Computed values

r2SCAN meta-GGA run on Co2Al3 in I4/mmm, at 4.5 GPa finished: mean atomic volume = 11.8 Å³ per atom
GGA-PBEsol run on yttrium gallium selenide (Y3GaSe2) in Immm finished: mean atomic volume = 23.5 Å³ per atom
r2SCAN meta-GGA run on AlGa4AsP4 in Imm2 finished: mean atomic volume = 20.8 Å³ per atom
r2SCAN meta-GGA run on α-Bi2O3 in P21/c, +1.5% biaxial strain in the (001) plane finished: mean atomic volume = 17.0 Å³ per atom [lab value: unstrained Bi2O3 (P21/c): volume 16.51 Å³/atom (diffraction)]
r2SCAN meta-GGA run on Sn4SiCGe4 in P1, under biaxial strain of -1% in the (001) plane finished: mean atomic volume = 23.6 Å³ per atom
PET-OMat-S (machine-learned potential) run on UCoP2 in P4/nmm finished: mean atomic volume = 15.7 Å³ per atom
GGA-PBEsol run on RuInS4 in P21/c finished: mean atomic volume = 18.1 Å³ per atom
r2SCAN meta-GGA run on SnHg4S5 in P3m1 finished: mean atomic volume = 27.5 Å³ per atom
r²SCAN+D4+SOC run on C2H12Al2N2 in P2_1/c finished: mean atomic volume = 9.5 Å³ per atom
EAM (force field) run on intermetallic Ti2MoNi in Fm-3m finished: mean atomic volume = 15.6 Å³ per atom
r2SCAN meta-GGA run on 15R-ZnS in R3m finished: mean atomic volume = 19.6 Å³ per atom [lab value: volume 19.85 Å³/atom (15-layer polytype, diffraction)]
r²SCAN+rVV10 run on intermetallic Ag5Pd3 in P2/m finished: mean atomic volume = 16.0 Å³ per atom
SevenNet-0 (machine-learned potential) run on CaSb2RuO6 in R3 finished: mean atomic volume = 14.5 Å³ per atom
MACE-MPA-0 (machine-learned potential) run on barium hafnium tantalum oxide (Ba2HfTaO6) in P4/mmm finished: mean atomic volume = 14.5 Å³ per atom
EAM (force field) run on intermetallic Ta2TiWCo8 in P-4m2, at p = 2 GPa finished: mean atomic volume = 12.9 Å³ per atom
r2SCAN meta-GGA run on cubic CuLaO3, at p = 16 GPa finished: mean atomic volume = 10.6 Å³ per atom [lab value: CuLaO3 (P4/mmm) at ambient pressure: volume 11.59 Å³/atom (diffraction)]
GGA-PBEsol run on Sc3As2Bi in P6_3/mmc finished: mean atomic volume = 21.8 Å³ per atom
OFR2 run on intermetallic IrRh2Pt12 in I4/m, at p = 20 GPa finished: mean atomic volume = 14.0 Å³ per atom
GGA-PBEsol run on Sn2GeTe3 in Immm finished: mean atomic volume = 29.3 Å³ per atom
PET-OMat-S+D3(BJ) (machine-learned potential) run on C5FeO5 in C2/c finished: mean atomic volume = 15.8 Å³ per atom [lab value: volume 16.01 Å³/atom (diffraction)]
GGA-PBEsol run on intermetallic TiW4 in I4/m finished: mean atomic volume = 15.6 Å³ per atom
GGA-PBEsol run on sodium scandium chloride (Na3ScCl6) in R3 finished: mean atomic volume = 24.4 Å³ per atom
r²SCAN+D3(BJ) run on In4Ga2Te3Se3 in P3m1, +1.2% biaxial strain in the (0001) plane finished: mean atomic volume = 31.3 Å³ per atom
HSE06 hybrid DFT run on ZrCoSi in Pnma, -1.2% biaxial strain in the (010) plane finished: mean atomic volume = 14.3 Å³ per atom